Calculations on a (001) slab of orthorhombic CrRu3 (Pmmn, No. 59) (13.8 Å film) with optB88-vdW (remark: doubtful: it includes the strain energy of another functional's geometry) yield a surface energy of 2.81 J m⁻².

Calculations on Sc-site Zr in trigonal Sc3Pt3CuGe2 (P31m, No. 157) (1 in 9) with DFT (PBEsol) yield a substitutional energy of 0.21 eV.

With MS0, we obtain for Al-site Pb (site 2 of 2) in orthorhombic InAl4Te7 (Pmn2_1, No. 31) (1 in 16) (remark: doubtful: it includes the strain energy of another functional's geometry) a substitutional energy of 0.53 eV.

Calculations on a neutral Ge-on-Ti antisite in TiNi6Ge (P4/mmm) (32-atom cell, from the pure elements) with DFT (PBEsol) yield a formation energy E_f of 0.86 eV.

Calculations on triclinic Co4CuAg5Al4 (P-1, No. 2) with MACE-MPA-0 (machine-learned potential) (remark: doubtful: the cell and its end members may not have kept one structure) yield a Co2Ag3Al2–Co2Cu3Al2 mixing energy (C2/m endmembers as reference) of 32.11 meV atom⁻¹.

Calculations on a (11-20) slab of rhombohedral zinc metasilicate (ZnSiO3) (R3m, No. 160) (11.0 Å film) with hybrid DFT (HSE06) yield an electron affinity of 3.46 eV.

With DFT (r2SCAN), we obtain for a (110) slab of tetragonal V5Mo3 (P4/mmm, No. 123) (6.4 Å film) (remark: doubtful) a DOS within ~0.2 eV of E_F of 1.074 states/eV per atom.

Calculations on neutral antisite Sb on the As sublattice (site 2 of 4) in monoclinic Ga8PAs4Sb3 (Cm, No. 8) (32-atom cell, from the pure elements) with hybrid DFT (HSE06) yield a formation energy E_f of 0.49 eV.

Calculations on a (100) slab of orthorhombic CdHgOSe (Pca2_1, No. 29) (6.7 Å film) with HSE12s+SOC yield a calculated minimum direct energy gap of 1.533 eV.

Calculations on a (110) slab of tetragonal Rh5CuAl4 (P4/mmm, No. 123) (6.3 Å film) with HISS yield a DOS within ~0.2 eV of E_F of 0.373 states/eV per atom.

Calculations on a (110) slab of tetragonal TaNb4CN4 (I4mm, No. 107) (4.4 Å film) with PBEsol+DMFT yield a largest lasting magnetic moment of any d shell in the paramagnetic regime of 0.109 Bohr magnetons, a maximum instantaneous local moment of a d shell of 1.641 Bohr magnetons and a ratio of the quasiparticle effective mass to the band mass of 1.068.

With DFT (r2SCAN), we obtain for a neutral vacant Ru site in trigonal RuNiCuAl3 (P3m1, No. 156) (36-atom cell) a mean outward displacement of first-shell atoms from the defect site of -0.015 Å and a greatest distance moved by any host atom of 0.069 Å.

With SOGGA, we obtain for a neutral Ga vacancy (4-fold site) in Sr2Cu4Ga3Sn (P-4m2) (30-atom cell) a DOS within ~0.4 eV of E_F of 0.476 states/eV per atom.

Calculations on a (100) slab of tetragonal W4Mn (I4/m, No. 87) (10.3 Å film) with DFT (r2SCAN) yield a surface energy of 3.40 J m⁻².

With r²SCAN+rVV10, we obtain for triclinic PdPtSe2O6 (P-1, No. 2) (remark: doubtful: the cell and its end members may not have kept one structure) a PdSeO3–PtSeO3 mixing energy (P21/m endmembers as reference) of -0.613 meV atom⁻¹.

Calculations on a (100) slab of orthorhombic MgCd2S3 (Cmc2_1, No. 36) (12.2 Å film) with DFT (PBEsol) yield an electron affinity of 4.19 eV.

Calculations on orthorhombic Ta6CuPd3 (Amm2, No. 38) with DFT (r2SCAN) yield a DOS within ~0.4 eV of E_F of 0.672 states/eV per atom and a Ta3Pd2–Ta3Cu2 mixing energy (I4/mmm endmembers as reference) of -12.54 meV atom⁻¹.

With HISS, we obtain for tetragonal Zr2TiO6 (P4_2/mnm, No. 136) a calculated energy band gap of 5.03 eV.

In the lab, MgCN2 (R-3m) shows a = 3.273, c = 14.128 Å (powder X-ray diffraction). With DFT (r2SCAN), we obtain for rhombohedral magnesium cyanamide (MgCN2) (R-3m, No. 166) a lattice constant a of 3.264 Å and a cell parameter along the c axis of 14.13 Å.

With r²SCAN+SOC, we obtain for a (100) slab of orthorhombic Sc2Pt5Zn (Pbam, No. 55) (13.9 Å film) a calculated energy band gap of 0.00 eV.

Calculations on tetragonal potassium hexachloroniobate(IV) (K2NbCl6) (P4/mnc, No. 128) with AM05 yield a DOS within ~0.4 eV of E_F of 0.799 states/eV per atom.

With PBEsol+DMFT, we obtain for Nb3CrAl2C2 (P3m1) a largest lasting magnetic moment of any d shell in the paramagnetic regime of 0.385 Bohr magnetons and a maximum instantaneous local moment of a d shell of 1.991 Bohr magnetons.

With HISS+SOC, we obtain for a (11-20) slab of rhombohedral Ba2AuP (R3m, No. 160) (11.4 Å film) a calculated energy band gap of 1.11 eV.

Calculations on orthorhombic PbSbO2I (Cmcm, No. 63) with PBE0 yield a compression modulus of 45 GPa.

Calculations on the (001) surface of In2Se (Cmcm) (6.0 Å film) with hybrid DFT (HSE06) (remark: doubtful: it includes the strain energy of another functional's geometry) yield a surface energy of 0.22 J m⁻².

Calculations on In substituting for Ag in LaAg2Al2 (I4/mmm) (25% In) with HSEsol+SOC yield a DOS within ~0.4 eV of E_F of 0.356 states/eV per atom.

With hybrid DFT (HSE06), we obtain for Hg-site Cd (site 3 of 4) in monoclinic Hg6SeTe5 (P2, No. 3) (1 in 12) a calculated width of the largest electronic gap close to E_F of 1.199 eV and a calculated HOMO-LUMO gap of 1.199 eV.

Calculations on a neutral Pu vacancy in PuPt2 (Fd-3m) (24-atom cell, Pt-rich) with MACE-MPA-0 (machine-learned potential) yield a formation energy E_f of -0.41 eV.

Calculations on neutral antisite Sc on the Hf sublattice in hexagonal ScHfN2 (P6_3/mmc, No. 194) (32-atom cell, from the pure elements) with r²SCAN+SOC (remark: doubtful: it includes the strain energy of another functional's geometry) yield a formation energy E_f of -0.45 eV.

With hybrid DFT (HSE06), we obtain for a (110) slab of cubic Ba2CaTeO6 (Fm-3m, No. 225) (5.9 Å film) an electron affinity of 2.44 eV.

With DFT (PBEsol), we obtain for a (110) slab of tetragonal Pt4Pd5Zn4 (I4/m, No. 87) (13.7 Å film) a DOS within ~0.2 eV of E_F of 0.620 states/eV per atom.

Calculations on Al substituting for Mg in MgHg2Zn2Te5 (I-4m2) (1 in 5) with hybrid DFT (HSE06) (remark: doubtful: it includes the strain energy of another functional's geometry) yield a substitutional energy of 1.91 eV.